Calculated properties

Q: What does GGA-PBE give for CoPtSi4 (R-3m)?
A: The electronic density of states near the Fermi level (within about 0.4 eV) is 0.220 states/eV per atom.

Task: estimate the r2SCAN+D3(BJ) result for TaWMo2Se8 (Pmm2) ((010) in-plane biaxial strain of +1.5%).
Answer: electronic density of states near the Fermi level (within about 0.4 eV) 0.224 states/eV per atom, total energy per atom referenced to zero strain 6.186 meV per atom and mean in-plane stress σ∥ (positive = tensile) 3.201 GPa

Task: estimate the r²SCAN result for TiRu2NbO8 (Cmmm).
Answer: electronic density of states near the Fermi level (within about 0.4 eV) 0.356 states/eV per atom, near-EF spin polarization -68.82 % and largest local spin magnetic moment μ_spin 0.893 Bohr magnetons

Q: What does RPBE give for WTa5Cr2N8 (C2/m)?
A: The electronic density of states near the Fermi level (within about 0.4 eV) is 0.419 states/eV per atom, the near-EF spin polarization is -0.24 % and the largest local spin magnetic moment μ_spin is 0.819 Bohr magnetons.

Task: estimate the GGA-PBE result for TaSi2C3 (P3m1) (remark: doubtful).
Answer: electronic density of states near the Fermi level (within about 0.4 eV) 0.201 states/eV per atom

Task: estimate the GGA-PBE result for VSn3S4Se4 (P-3m1).
Answer: electronic density of states near the Fermi level (within about 0.4 eV) 0.251 states/eV per atom, near-EF spin polarization 67.75 % and largest local spin magnetic moment μ_spin 1.702 Bohr magnetons

Q: What does PBE+D3(BJ) give for Nb3VSe8 (P3m1)?
A: The electronic density of states near the Fermi level (within about 0.4 eV) is 0.650 states/eV per atom, the near-EF spin polarization is -8.54 % and the largest local spin magnetic moment μ_spin is 0.899 Bohr magnetons.

Q: What does WC give for HfFe6Ge6-type LuMn6Sn6 ((0001) in-plane biaxial strain of +2%)?
A: The electronic density of states near the Fermi level (within about 0.4 eV) is 0.660 states/eV per atom, the near-EF spin polarization is -15.57 % and the largest local spin magnetic moment μ_spin is 2.424 Bohr magnetons.
In experiments on unstrained LuMn6Sn6 (P6/mmm), the ordered moment is 2.15 μB (for Mn, 2 K, neutron diffraction).